Ti2Cd (I4/mmm): calculated and measured properties

### Lattice constant a
| source | value | notes |
|---|---|---|
| DFT (PBEsol) | 2.817 Å | calculated |
| r2SCAN meta-GGA | 2.84 Å | calculated |
| DFT (PBE) | 2.864 Å | calculated |
| measured | 2.865 Å | MoSi2 type |

### Lattice constant c
| source | value | notes |
|---|---|---|
| DFT (PBEsol) | 13.29 Å | calculated |
| DFT (PBE) | 13.49 Å | calculated |
| r2SCAN meta-GGA | 13.49 Å | calculated |
| measured | 13.42 Å | powder, X-ray diffraction |

### Volume
| source | value | notes |
|---|---|---|
| DFT (PBEsol) | 17.61 Å³/atom | calculated |
| PET-OMat-S (machine-learned potential) | 18.47 Å³/atom | calculated |
| DFT (PBE) | 18.49 Å³/atom | calculated |
| r2SCAN+rVV10 | 18.01 Å³/atom | calculated |
| HSE06 hybrid DFT | 18.24 Å³/atom | calculated |
| PET-OMAD-S (machine-learned potential) | 17.59 Å³/atom | calculated |
| MS0 | 18.09 Å³/atom | calculated |
| BEEF-vdW | 18.62 Å³/atom | calculated |
| SCAN | 17.93 Å³/atom | calculated |
| MACE-MPA-0 (machine-learned potential) | 18.32 Å³/atom | calculated |
| HISS | 18.09 Å³/atom | calculated |
| DFT-LDA | 17.02 Å³/atom | calculated |
| AM05 | 17.54 Å³/atom | calculated |
| r2SCAN meta-GGA | 18.17 Å³/atom | calculated |
| measured | 18.36 Å³/atom | diffraction |